Relaxed structures from a DFT study of Se on O's site in ZrO2 (P21/c)

They can include metastable forms and reference structures, such as a clean host or a free molecule. Learned potentials proposed many of the starting structures, and made any amorphous part.

A periodic cell (O47SeZr24, charge +1, atomic moments summing to 0.8 μB), relaxed in r2SCAN with forces of up to 0.13 eV/Å left:
72
Lattice="6.0144 -5.2253 -5.2696 6.0144 5.2253 -5.2696 3.4302 0 10.5104" pbc="T T T"
O 8.54 0.87 -7.105
Zr 10.233 -0.246 -6.797
Zr 7.319 -2.838 -6.395
Zr 7.353 2.376 -6.407
O 9.06 -1.753 -6.078
O 10.807 1.269 -5.347
O 11.411 -1.26 -5.179
O 6.241 3.934 -5.194
O 6.276 -1.314 -5.117
O 8.193 -3.693 -4.625
O 8.047 1.776 -4.474
Zr 9.848 -2.417 -4.192
Zr 9.736 2.826 -4.111
Zr 12.048 0.2 -3.761
Zr 6.914 0.225 -3.747
O 8.674 -0.804 -3.518
O 10.496 1.333 -2.751
O 5.336 1.37 -2.762
O 5.399 -3.906 -2.691
O 10.963 -1.359 -2.536
O 5.751 -1.28 -2.491
O 5.851 3.914 -2.54
Se 8.265 -3.37 -2.173
O 2.508 0.925 -1.9
O 12.858 0.887 -1.894
O 7.719 0.973 -1.899
Zr 9.384 -0.211 -1.555
Zr 14.549 -0.237 -1.592
Zr 4.184 -0.141 -1.528
Zr 6.509 2.416 -1.142
Zr 6.177 -2.67 -0.975
O 3.045 -1.716 -0.803
O 8.206 3.61 -0.789
O 7.993 -1.449 -0.619
O 4.965 1.31 -0.174
O 10.092 1.243 -0.143
O 10.497 -1.326 0.076
O 5.274 -1.215 0.18
O 7.234 -3.576 0.669
O 7.327 1.692 0.727
O 12.431 1.674 0.794
Zr 8.948 -2.403 1.081
Zr 8.995 2.828 1.091
Zr 0.813 0.143 1.425
Zr 6.174 0.221 1.485
Zr 11.2 0.182 1.494
O 12.938 -0.909 1.806
O 7.756 4.294 1.816
O 7.76 -1.009 1.932
O 2.567 -0.884 1.921
O 4.712 1.28 2.428
O 9.606 -3.89 2.48
O 9.648 1.322 2.479
O 5.004 -1.401 2.749
O 10.136 -1.353 2.719
O 10.115 3.879 2.713
O 6.913 0.888 3.422
Zr 3.566 -0.334 3.743
Zr 8.567 -0.252 3.753
Zr 5.67 2.373 4.111
Zr 5.67 -2.886 4.158
O 7.343 3.505 4.436
O 7.365 -1.745 4.497
O 9.187 -3.975 5.129
O 4.111 1.213 5.129
O 9.214 1.25 5.121
O 4.584 -1.332 5.379
O 6.405 1.712 6.028
Zr 8.093 2.804 6.333
Zr 8.091 -2.391 6.379
Zr 5.194 0.216 6.755
O 6.895 -0.891 7.074

A periodic cell (O47SeZr24, charge +3, atomic moments summing to 0.8 μB), relaxed in r2SCAN with forces of up to 0.23 eV/Å left:
72
Lattice="6.0144 -5.2253 -5.2696 6.0144 5.2253 -5.2696 3.4302 0 10.5104" pbc="T T T"
O 8.558 0.903 -7.09
Zr 10.243 -0.223 -6.786
Zr 7.31 -2.804 -6.387
Zr 7.342 2.4 -6.398
O 9.036 -1.747 -6.111
O 10.861 1.316 -5.35
O 6.252 -1.263 -5.165
O 11.281 -1.332 -5.152
O 6.265 3.968 -5.21
O 8.034 -3.484 -4.401
O 8.034 1.827 -4.418
Zr 9.75 -2.402 -4.177
Zr 9.77 2.84 -4.167
Zr 6.895 0.239 -3.77
Zr 11.895 0.152 -3.702
O 8.641 -0.811 -3.495
O 5.305 1.379 -2.763
O 5.566 -3.858 -2.7
O 10.415 1.342 -2.73
O 5.773 -1.27 -2.555
O 10.931 -1.339 -2.533
O 5.874 3.916 -2.524
O 12.81 0.85 -1.91
O 2.461 0.881 -1.826
O 7.61 0.854 -1.797
Zr 4.172 -0.165 -1.56
Zr 14.566 -0.194 -1.617
Zr 9.345 -0.205 -1.542
Zr 6.33 -2.608 -1.098
Zr 6.399 2.36 -1.145
O 8.227 -1.88 -0.956
O 8.216 3.545 -0.924
O 3.043 -1.704 -0.791
Se 7.565 -5.088 -0.489
O 4.892 1.261 -0.137
O 10.063 1.28 -0.127
O 5.377 -1.239 0.069
O 10.544 -1.249 0.069
O 7.273 -3.519 0.722
O 12.434 1.714 0.777
O 7.27 1.778 0.751
Zr 9.054 -2.372 1.055
Zr 9.034 2.793 1.086
Zr 0.864 0.146 1.405
Zr 6.147 0.259 1.442
Zr 11.234 0.216 1.505
O 7.834 -0.873 1.705
O 7.745 4.319 1.749
O 12.988 -0.838 1.792
O 2.67 -0.731 1.911
O 9.611 -3.868 2.443
O 4.529 1.347 2.47
O 9.644 1.343 2.485
O 5.106 -1.426 2.643
O 10.131 -1.335 2.704
O 10.106 3.885 2.675
O 6.79 0.837 3.405
Zr 3.812 -0.221 3.638
Zr 8.545 -0.22 3.702
Zr 5.677 -2.892 4.145
Zr 5.691 2.445 4.125
O 7.387 -1.762 4.406
O 7.39 3.506 4.394
O 9.171 -3.969 5.097
O 4.166 1.284 5.097
O 9.198 1.271 5.099
O 4.586 -1.286 5.315
O 6.401 1.779 6.059
Zr 8.121 -2.385 6.323
Zr 8.108 2.839 6.328
Zr 5.218 0.235 6.753
O 6.906 -0.877 7.039
